{"compound": "chalcopyrite ZnSnP2 (110)", "system": "6.0 Å film", "method": "vdW-DF-cx", "ionization potential [eV]": 5.07, "measured": "ZnSnP2 (I-42d): ionisation energy = 5.2 eV"}
{"compound": "α-quartz SiO2 (0001)", "system": "9.1 Å film", "method": "DFT (PBEsol)", "electron affinity [eV]": 4.67, "measured": "SiO2 (amorphous): electron affinity = 0.9 eV (300 K, approximate)"}
{"compound": "B1 AlN (110)", "system": "22.9 Å film", "method": "PBE0@PBE", "theoretical smallest direct gap [eV]": 3.198, "measured": "AlN (F-43m): smallest direct gap = 5.93 eV (film, spectroscopic ellipsometry)"}
{"compound": "Mo2S3Se", "space_group": "Cm", "method": "DFT-LDA", "theoretical smallest direct gap [eV]": 1.381}